Computed values

r²SCAN gives Li2MgH4 (space group Cmmm) (remark: the crystal is unstable) a reaction energy for H2 evolution of 0.53 eV per molecule.
r²SCAN predicts that FeCo10B3 (space group Cmc21) has a shear elastic modulus of 90 GPa and a Young's modulus E of 239 GPa.
r2SCAN+rVV10 predicts that the (100) surface of PdSe2I6 (space group P-1) has a surface energy per unit area of 0.1 J m-2.
r2SCAN+rVV10 gives zinc-blende MnTe a total magnetic moment per atom of 0.0 μB per atom.
r²SCAN gives NdVGe3 (space group P63/mmc) a bulk modulus B0 of 94 GPa.
r²SCAN gives Co8N (space group Fm-3m) a volume of 10 Å^3/atom.
r²SCAN predicts that LaCo9Si4 (space group I4/mcm) has a bulk modulus B0 of 191 GPa.
r²SCAN gives the SrNbO3 (010) surface (space group Pnma) a surface energy per unit area of 1.3 J m-2.
r²SCAN predicts that the (110) surface of half-Heusler NbCoSb (space group F-43m) has a surface energy per unit area of 1.1 J m-2.
GGA-PBEsol predicts that HfZr5N6 (space group P63/mcm) has a total magnetic moment per atom of 0.0 μB per atom.
PBEsol+DMFT at 600 K with a fixed double counting predicts that Fe6Ga (space group R-3m) has a magnetic-ion character at the poorer band edge in DMFT, set to 0 if gapless or if a wide band determines the gap of 0.00 % and an average long-lived magnetic moment of the Fe atoms from DMFT of 1.76 μ_B.
r2SCAN+U gives brownmillerite Ca2FeAlO5 a highest magnetic moment on any atom of 3.88 μ_B, a net magnetization of 0.00 T and a magnetic energy difference ΔE = E_other − EFM (lowest-energy other order) of -222 meV per magnetic atom.
AFQMC on the volume (with the RPA's size correction) gives Ba2OTe (space group P4/nmm) an AFQMC equilibrium volume of 36.37 Å^3/atom, an auxiliary-field quantum Monte Carlo correction to the volume of -2.0 % and an AFQMC bulk modulus of 20.4 GPa. In experiments on Ba2OTe (P4/nmm), the volume is 31.49 Å³/atom (200 K, diffraction).
r²SCAN predicts that CaTh3N4 (space group Pm-3m) has a bulk modulus B0 of 170 GPa.
r²SCAN predicts that ScTaN2 (space group P63/mmc) has a volume of 11 Å^3/atom.
r²SCAN predicts that Co4Zn3 (space group I4/mmm) has a total magnetic moment per atom of 0.9 μB per atom.